Computed values

Mn2OSe (space group R-3m) by PBE → density of states N(E) averaged over approximately EF ± 0.2 eV 0.454 states/eV per atom, mean magnitude of the group velocity on the Fermi surface 3.682 10⁵ m/s, spin polarisation in the vicinity of the Fermi level 6.04 %, largest on-site spin moment 3.781 μB
rock-salt vanadium monocarbide (space group Fm-3m), under 15 GPa by PBEsol → density of states N(E) averaged over approximately EF ± 0.2 eV 0.509 states/eV per atom, mean magnitude of the group velocity on the Fermi surface 5.044 10⁵ m/s
PtPdGeSi (space group Pmc21), +1.6% uniaxial strain along [001], other dimensions held by r2SCAN → density of states N(E) averaged over approximately EF ± 0.2 eV 0.235 states/eV per atom, E_strained − E_unstrained 2.990 meV atom⁻¹, longitudinal stress in uniaxial tension (+) or compression (−) 3.777 GPa
Ge2Ga2Te5 (space group P-3m1), biaxially strained by +3% in the (0001) plane by r2SCAN (remark: doubtful) → density of states N(E) averaged over approximately EF ± 0.2 eV 0.322 states/eV per atom
tetragonal cesium superoxide, under 0.5 GPa by PBEsol → density of states N(E) averaged over approximately EF ± 0.2 eV 2.058 states/eV per atom, mean magnitude of the group velocity on the Fermi surface 1.023 10⁵ m/s
WVS4 (space group P-6m2) by optB88-vdW → density of states N(E) averaged over approximately EF ± 0.2 eV 0.376 states/eV per atom, spin polarisation in the vicinity of the Fermi level -31.70 %, largest on-site spin moment 0.584 μB
tetragonal perovskite SRO (space group I4/mcm), biaxially strained by -2.4% in the (100) plane by PBEsol → density of states N(E) averaged over approximately EF ± 0.2 eV 0.598 states/eV per atom, spin polarisation in the vicinity of the Fermi level -18.04 %, largest on-site spin moment 1.071 μB; vs experimental value: unstrained SrRuO3 (Pnma): ordered moment 1.4 μB (for Ru, neutron powder diffraction)
HfTiNb2N4 (space group P2/m), +1.5% biaxial strain in the (001) plane by LDA → density of states N(E) averaged over approximately EF ± 0.2 eV 0.399 states/eV per atom
Ti2CN (space group Pmmn), -0.8% uniaxial strain along [010] by PBEsol → density of states N(E) averaged over approximately EF ± 0.2 eV 0.279 states/eV per atom, E_strained − E_unstrained 1.153 meV atom⁻¹, longitudinal stress in uniaxial tension (+) or compression (−) -4.654 GPa
TiAl (titanium aluminide) (space group R-3m) by AM05 → density of states N(E) averaged over approximately EF ± 0.2 eV 1.095 states/eV per atom, mean magnitude of the group velocity on the Fermi surface 2.945 10⁵ m/s, energy difference ΔE with respect to the P-6m2 phase 67.55 meV atom⁻¹
Co4SiGe (space group P-6m2) by RPBE → density of states N(E) averaged over approximately EF ± 0.2 eV 1.039 states/eV per atom
MnCoPdFe (space group P4mm) by LDA → density of states N(E) averaged over approximately EF ± 0.2 eV 1.310 states/eV per atom, mean magnitude of the group velocity on the Fermi surface 1.812 10⁵ m/s, spin polarisation in the vicinity of the Fermi level -21.92 %, largest on-site spin moment 3.194 μB
ZrAgZnC2 (space group I-4m2), biaxially strained by -1.6% in the (001) plane by r2SCAN → density of states N(E) averaged over approximately EF ± 0.2 eV 0.409 states/eV per atom, E_strained − E_unstrained 6.188 meV atom⁻¹, average of the two in-plane principal stresses (tension taken as positive) -3.369 GPa
CaSn2ZnS4 (space group P4mm) by optB88-vdW → density of states N(E) averaged over approximately EF ± 0.2 eV 0.168 states/eV per atom
MoNbS4 (space group Cmmm) by SCAN → density of states N(E) averaged over approximately EF ± 0.2 eV 0.648 states/eV per atom
FeNiB2 (space group Pmc2_1), biaxially strained by +0.75% in the (001) plane by PBEsol (remark: doubtful) → density of states N(E) averaged over approximately EF ± 0.2 eV 0.197 states/eV per atom
SnWS2Se2 (space group P-6m2) by vdW-DF-cx → density of states N(E) averaged over approximately EF ± 0.2 eV 0.328 states/eV per atom
ZrHfSi2 (space group Pmmm) by r²SCAN+rVV10 → density of states N(E) averaged over approximately EF ± 0.2 eV 0.403 states/eV per atom, mean magnitude of the group velocity on the Fermi surface 4.466 10⁵ m/s
TaHfSi2 (space group Pmmn) by PBE → density of states N(E) averaged over approximately EF ± 0.2 eV 0.413 states/eV per atom
RuCo (space group Pm-3m) by WC → density of states N(E) averaged over approximately EF ± 0.2 eV 1.649 states/eV per atom, mean magnitude of the group velocity on the Fermi surface 3.234 10⁵ m/s, spin polarisation in the vicinity of the Fermi level -51.79 %, largest on-site spin moment 1.303 μB
Sr2NiWS6 (space group Fm-3m) by vdW-DF2 → density of states N(E) averaged over approximately EF ± 0.2 eV 0.435 states/eV per atom
ZrSnTe4 (space group P3m1), biaxially strained by +1.6% in the (0001) plane by PBE → density of states N(E) averaged over approximately EF ± 0.2 eV 0.373 states/eV per atom
MnNi (space group R-3m), in the unit cell of RuNi by PBEsol (remark: doubtful) → density of states N(E) averaged over approximately EF ± 0.2 eV 1.937 states/eV per atom, spin polarisation in the vicinity of the Fermi level 4.52 %, largest on-site spin moment 1.948 μB
TaMnNiAl (space group F-43m) by LDA → density of states N(E) averaged over approximately EF ± 0.2 eV 0.749 states/eV per atom, mean magnitude of the group velocity on the Fermi surface 2.998 10⁵ m/s